Task: estimate the HSE06 result for K2Zr(BO3)2 (space group R-3m).
Answer: computed bandgap 5.30 eV

Task: estimate the HSE06 result for Mg5O(OH)8 (space group P-3m1).
Answer: computed bandgap 5.83 eV

Task: estimate the HSE06 result for SbF3 (space group Ama2).
Answer: computed bandgap 5.87 eV
When SbF3 (Ama2) is measured, the optical gap is 4.3 eV (UV-vis-NIR absorption edge).

Task: estimate the r2SCAN result for BaSi2B2O8 (space group Pnma).
Answer: computed bandgap 6.38 eV